First-principles data

| Crystal | Symmetry | Case | Method | Remark | Result | observed |
|---|---|---|---|---|---|---|
| Na2ScGaS4 | I-4 | - | r2SCAN meta-GGA | - | electron effective mass 0.87 electron masses | - |
| Ta5NbN6 | Imm2 | - | GGA-PBEsol | - | lowest optical phonon at the zone centre (negative if imaginary) 150.1 cm⁻¹; electron-phonon coupling constant λ 0.117; electrons' mean free path at 300 K 31.86 nm | - |
| Mg3La3CuAu2Zn3 | Imm2 | - | PET-OMat-S (machine-learned potential) | - | shear modulus (Hill average) 13.62 GPa; Young's modulus (Hill average) 37.95 GPa; highest zone-centre vibration of the computed cell 184.8 cm⁻¹; energy of mixing from MgLaCuZn and MgLaAuZn in the F-43m structure -0.100 meV/atom; Poisson's ratio (Hill average) 0.394; longitudinal speed of sound in a polycrystal 3.303 km/s | - |
| As2Se3 | P-3m1 | - | r2SCAN+D3(BJ) | - | volume 23.2 Å³ per atom | As2Se3 (P21/c): volume 25.93 Å³/atom (diffraction) |
| MgCd3Zn2Se6 | P3m1 | - | GGA-PBEsol | doubtful | mean electronic relative permittivity 7.038; long-wavelength refractive index (mean over directions) 2.653 | - |
| tetragonal Pt2Si | - | sheared by +1.8% between the [110] and [001] axes | MACE-MPA-0 (machine-learned potential) | without LO-TO splitting | highest zone-center phonon 313 cm⁻¹ | - |
| CdHgC4N4S4 | I-4 | - | EV93 | - | mean electronic relative permittivity 3.342; long-wavelength refractive index (mean over directions) 1.828; birefringence (extraordinary less ordinary index) -0.217 | refractive index 1.753 (at 633 nm, along c, 300 K) |
| LaScCuSi2 | I-4m2 | - | DFT-LDA | - | density of states within about 0.2 eV of the Fermi level 0.541 states/eV per atom | - |
| TaNbWRu | P4mm | - | GGA-PBEsol | - | bulk modulus 261 GPa | - |
| Au4AgIn | C2/m | -0.8% uniaxial strain along [001] | HSE06 hybrid DFT | - | density of states within about 0.2 eV of the Fermi level 0.267 states/eV per atom; energy relative to the unstrained cell 0.422 meV/atom; uniaxial stress, positive in tension -0.853 GPa | - |
| ZrTiSi | P4/nmm | - | r2SCAN meta-GGA | - | resistivity times mean free path, ρλ (along c) 23.58 10⁻¹⁶ Ω m² | - |
| LuTaO4 | I4_1/a | - | GGA-PBEsol | doubtful: the cell is unstable against strain in DFT | elastic constant C11 280.2 GPa; elastic constant C12 142.1 GPa; elastic constant C13 69.27 GPa; elastic constant C33 231.6 GPa; elastic constant C44 26.47 GPa | - |